DFT results

When monoclinic SrV<sub>2</sub>O<sub>6</sub> (strontium metavanadate) [C2/m] is calculated with r²SCAN+rVV10, the atomic volume is 15 Å3/atom. When SrV2O6 (Pnma) is measured, the volume is 12.49 Å³/atom (diffraction).

When hexagonal Lu<sub>3</sub>Zr<sub>2</sub>Bi<sub>3</sub> [P6<sub>3</sub>/mcm] is calculated with DFT-PBE, the atomic volume is 26 Å3/atom.